Computed values

trigonal Ti<sub>4</sub>Ga<sub>2</sub>CN in P-3m1, #164 / r2SCAN meta-GGA / electronic density of states near the Fermi level (within about 0.4 eV): 0.385 states/eV per atom
Mo4AlS8 in F-43m, W substituting for Mo, 1 in 8 / HLE17 / electronic density of states near the Fermi level (within about 0.4 eV): 0.437 states/eV per atom / spin polarisation near the Fermi level: -30.59 % / total spin moment per cell: 1.992 μ_B / maximum site-projected spin moment: 0.322 μ_B
tetragonal Ni<sub>5</sub>SnGe in P4/mmm, #123, Si<sub>Ge</sub>, 1 in 4 / r2SCAN+SOC (remark: doubtful: the average over energy may be far from the value at the Fermi level itself, and can even change the other way) / electronic density of states near the Fermi level (within about 0.4 eV): 0.436 states/eV per atom
triclinic HfTa<sub>4</sub>Nb<sub>2</sub>C<sub>7</sub> in P-1, #2, neutral V<sub>Nb</sub>, 28-atom cell / HISS / electronic density of states near the Fermi level (within about 0.4 eV): 0.187 states/eV per atom
tetragonal LaSc<sub>3</sub>Zn<sub>4</sub> in P4/mmm, #123, Mg<sub>Sc</sub> (site 2 of 3), 1 in 12 / DFT (PBEsol) / electronic density of states near the Fermi level (within about 0.4 eV): 0.878 states/eV per atom
rhombohedral Sr<sub>3</sub>BiO<sub>6</sub> in R-3, #148 / HSE06 hybrid DFT / electronic density of states near the Fermi level (within about 0.4 eV): 0.839 states/eV per atom / arithmetic mean of the Voigt and Reuss shear moduli: 32.54 GPa / Young's modulus E in the Hill approximation: 86.10 GPa / C<sub>11</sub>: 148.0 GPa / C<sub>12</sub>: 77.49 GPa / C<sub>13</sub>: 43.18 GPa
cubic VMn<sub>2</sub>Ga in Fm-3m, #225 / BEEF-vdW (remark: doubtful) / electronic density of states near the Fermi level (within about 0.4 eV): 0.846 states/eV per atom / spin polarisation near the Fermi level: -4.05 % / maximum site-projected spin moment: 2.845 μ_B [experiment: ordered moment 1.28 μB (for Mn, with roughly 8% anti-site disorder, at 6 K, by neutron diffraction)]
trigonal Ni<sub>2</sub>In<sub>3</sub> in P-3m1, #164, Y<sub>In</sub> (6-fold site), 16.7% Y / rev-vdW-DF2 / electronic density of states near the Fermi level (within about 0.4 eV): 0.413 states/eV per atom
tetragonal TiTaGe in I4/mmm, #139, neutral V<sub>Ti</sub>, 30-atom cell / r2SCAN+SOC / electronic density of states near the Fermi level (within about 0.4 eV): 0.659 states/eV per atom
MAX-phase Mo<sub>2</sub>GaC / vdW-DF3-opt2 / electronic density of states near the Fermi level (within about 0.4 eV): 0.591 states/eV per atom
cubic Sc<sub>6</sub>ZrS<sub>8</sub> in Fm-3m, #225, neutral V<sub>Sc</sub>, 30-atom cell / DFT-LDA / electronic density of states near the Fermi level (within about 0.4 eV): 0.458 states/eV per atom
monoclinic Ge<sub>4</sub>Bi<sub>3</sub>InTe<sub>10</sub> in Pm, #6, neutral V<sub>Ge</sub> (site 3 of 4), 36-atom cell / DFT-LDA (remark: doubtful: the average over energy may be far from the value at the Fermi level itself, and can even change the other way) / electronic density of states near the Fermi level (within about 0.4 eV): 0.341 states/eV per atom
tetragonal Fe<sub>3</sub>PtPdNi<sub>3</sub> in P4mm, #99, Ag<sub>Pd</sub>, 1 in 4 / r2SCAN meta-GGA / electronic density of states near the Fermi level (within about 0.4 eV): 0.737 states/eV per atom / spin polarisation near the Fermi level: -62.74 % / total spin moment per cell: 47.66 μ_B / maximum site-projected spin moment: 3.244 μ_B
RuRh5Pd2 in I4/mmm, neutral Ru vacancy, 32-atom cell / r2SCAN+D3(BJ)+SOC / electronic density of states near the Fermi level (within about 0.4 eV): 1.299 states/eV per atom
cubic ScTiIrNi in F-43m, #216, Pt<sub>Ni</sub>, 1 in 8 / DFT (PBEsol) / electronic density of states near the Fermi level (within about 0.4 eV): 0.883 states/eV per atom
hexagonal NbCu<sub>2</sub> in P6<sub>3</sub>/mmc, #194, neutral V<sub>Cu</sub> (site 2 of 2), 36-atom cell / DFT (PBEsol) / electronic density of states near the Fermi level (within about 0.4 eV): 1.117 states/eV per atom
TaSi2C3 in Cm, neutral Ta vacancy (site 1 of 2), 36-atom cell / DFT (PBEsol) / electronic density of states near the Fermi level (within about 0.4 eV): 0.189 states/eV per atom
TaNb2Mo2Si10 in Fmmm / r2SCAN+rVV10 / electronic density of states near the Fermi level (within about 0.4 eV): 0.262 states/eV per atom
hexagonal UPtAl in P-62m, #189, In<sub>Al</sub>, 1 in 9 / DFT (PBEsol) / electronic density of states near the Fermi level (within about 0.4 eV): 1.858 states/eV per atom / spin polarisation near the Fermi level: 65.58 % / total spin moment per cell: 17.92 μ_B / maximum site-projected spin moment: 1.787 μ_B
trigonal Ca<sub>3</sub>Cu<sub>2</sub>Ni<sub>2</sub>As<sub>4</sub> in P-3m1, #164 / r2SCAN meta-GGA / electronic density of states near the Fermi level (within about 0.4 eV): 0.366 states/eV per atom
PtTe in R-3m, Sn substituting for Pt, 25% Sn / r2SCAN meta-GGA / electronic density of states near the Fermi level (within about 0.4 eV): 0.540 states/eV per atom
tetragonal SrMg<sub>2</sub>SnSi in I4mm, #107 / HSE06 hybrid DFT / electronic density of states near the Fermi level (within about 0.4 eV): 0.251 states/eV per atom
orthorhombic FeCo<sub>3</sub>B<sub>4</sub> in Cmc2<sub>1</sub>, #36 / r2SCAN meta-GGA / electronic density of states near the Fermi level (within about 0.4 eV): 0.497 states/eV per atom / spin polarisation near the Fermi level: -42.36 % / maximum site-projected spin moment: 1.322 μ_B
hexagonal Hf<sub>4</sub>SnAsN<sub>2</sub> in P-6m2, #187 / DFT-LDA (remark: doubtful) / electronic density of states near the Fermi level (within about 0.4 eV): 0.380 states/eV per atom